antifluorite lithium selenide by GGA-PBE => E_form -1.27 eV per atom; vs experimental value: formation enthalpy -96 kcal/mol (298 K)
L12 Mn₃Ir (Pm3̄m, #221), at the r2SCAN geometry by RPA (remark: from α-Mn) => E_form -0.35 eV per atom
cadmium tetraphosphide (P2₁/c, #14) by optB88-vdW => E_form -0.09 eV per atom
chalcopyrite copper gallium selenide by RPBE => E_form -0.44 eV per atom; vs experimental value: formation enthalpy -316.6 kJ/mol, or -0.8203 eV/atom
CaC2-type potassium dioxide by BEEF-vdW => E_form -0.94 eV per atom; vs experimental value: formation enthalpy -284.9 kJ/mol (298.15 K)
orthorhombic calcium zirconium oxide by BLYP => E_form -3.47 eV per atom; vs experimental value: formation enthalpy -1765.2 kJ/mol, or -3.6591 eV/atom (298 K)
dimolybdenum trisulfide (P2₁/m, #11) by DFT-LDA => E_form -0.88 eV per atom; vs experimental value: formation enthalpy -98 kcal/mol (298 K)
hexagonal Laves phase zirconium dialuminide by r²SCAN+rVV10 => E_form -0.61 eV per atom; vs experimental value: formation enthalpy -168.9 kJ/mol, or -0.5835 eV/atom (C14 Laves, MgZn2 type (hP12), 298 K, solution calorimetry in liquid Al)
rhombohedral bismuth(III) telluride (R3̄m, #166) by PET-MAD (a learned potential that was trained on r²SCAN), at its own relaxed structure and not DFT's => E_form -0.29 eV per atom; vs experimental value: formation enthalpy -79 kJ/mol, or -0.164 eV/atom (trigonal)
argyrodite-type Ag₇AsS₆ by r²SCAN => E_form -0.15 eV per atom; vs experimental value: formation enthalpy -201.9 kJ/mol (powder, 298 K, EMF with solid electrolyte)
barite-type lead sulphate by vdW-DF3-opt2 => E_form -1.56 eV per atom; vs experimental value: formation enthalpy -918.4 kJ/mol (BaSO4 type, 298 K)
L21 Pd₂HfAl by optB88-vdW => E_form -0.82 eV per atom
EuVO4 (I41/amd) by optB88-vdW => E_form -2.99 eV per atom
NaGe3P3 (Pmc21) by B3LYP => E_form -0.23 eV per atom
PbTaSe₂ (P6̄m2, #187) by BLYP => E_form -0.64 eV per atom
thallium cadmium sulfate (P2₁3, #198) by r²SCAN => E_form -1.48 eV per atom